Calculated properties

When MgNiGe₂O₆ in C2/c is calculated with harmonic phonons in HSE06 (as a correction to r2SCAN's, with PBEsol+U's Born charges), the mean phonon frequency by HSE06 is 410 cm⁻¹, the zero-point energy by HSE06 is 76.2 meV per atom, the lowest phonon among the waves that double the cell (negative if imaginary) by HSE06 is 79 cm⁻¹, the top of the phonon spectrum by HSE06 is 905 cm⁻¹, the root-mean-square displacement of O along one axis at 0 K by HSE06 is 0.0532 Å and the mean force constant of O by HSE06 is 276 N/m. We ran r2SCAN+rVV10 on Mg5TeSe4 in I-4m2 and found that its density is 3.43 g/cm³, its energy above competing phases is 30 meV/atom and its cohesive energy is 3.59 eV/atom. When GaGeO₃ in P-31m is calculated with hybrid DFT (HSE06), the calculated least direct gap is 4.03 eV. We ran r2SCAN+rVV10 on SrPt₃O₆ in Cmmm and found that its net magnetic moment is 0.00 μB per atom. We ran DFT (r2SCAN) on scandium zirconate (Sc₄Zr₃O₁₂) in R3 and found that its calculated least direct gap is 4.64 eV. When indium fluoride (InF₃) in R-3c (temperature: 300) is calculated with Boltzmann equation in PET-MAD, on a structure that the potential relaxed and DFT didn't, the share of the lattice thermal conductivity that is tunnelling between modes at 300 K by the Boltzmann equation in a learned potential is 7.56 %, the share of the heat-carrying phonons' scattering that is by four-phonon collisions at 300 K by the Boltzmann equation in a learned potential is 16.9 %, the free path beyond which half of the heat is carried at 300 K by the Boltzmann equation in a learned potential is 13.4 nm, the lattice thermal conductivity along a at 300 K by the Boltzmann equation in a learned potential is 3.75 W/(m K), the lattice thermal conductivity along b at 300 K by the Boltzmann equation in a learned potential is 3.75 W/(m K) and the lattice thermal conductivity along c at 300 K by the Boltzmann equation in a learned potential is 6.86 W/(m K). When Sc₂TiN₃ in I4/mmm is calculated with r2SCAN, at 300 K with vibrations, the volume at 300 K with vibrations by r2SCAN is 10.78 Å³ per atom. We ran DFT (r2SCAN) on the (112) face of Cu₅Zn₂Ge in I4/mmm and found that its work function is 4.52 eV. When Zn₃CoFe₈O₁₆ in P-4m2 is calculated with DFT (r2SCAN), the net magnetic moment is 0.00 μB per atom. We ran DFT (r2SCAN) on V₃N₂ in P31m and found that its largest atomic moment is 0.74 μB, its magnetisation is 0.04 T, its size of the spin polarisation at Fermi level is 4 % and its lead of parallel spins over the best other order is -9 meV per magnetic atom. We ran G₀W₀@r2SCAN on Sb₃Te₂ in R-3m and found that its narrowing of the bands at the Fermi level by G0W0 from r2SCAN is 0.00 %, its occupied bandwidth by G0W0 from r2SCAN is 12.96 eV and its quasiparticle weight Z at the Fermi level by G0W0 from r2SCAN is 0.737. When DyGa₃ in Pm-3m is calculated with DFT (r2SCAN), the phonon-limited resistivity at 300 K along the best direction in r2SCAN, with any correction for spin-orbit coupling is 15.64 μΩ cm. When Ca₂VO₄ in Fd-3m is calculated with hybrid DFT (HSE06) (remark: the magnetic order is undecided), the net magnetic moment is 0.00 μB per atom. When Mg3SeS2 in P-3m1 is calculated with PBE0, the volume is 18.5 Å³ per atom. In experiments on Zn2GeO4 (R-3), the highest zone-centre phonon is 802 cm⁻¹ (micro-Raman). When willemite-type zinc germanate is calculated with hybrid DFT (HSE06) (remark: without LO-TO splitting), the highest zone-center phonon frequency is 807 cm⁻¹. When ordered MgTe₀.₂₅Se₀.₇₅ in P-43m is calculated with DFT (r2SCAN), the net magnetic moment is 0.00 μB per atom.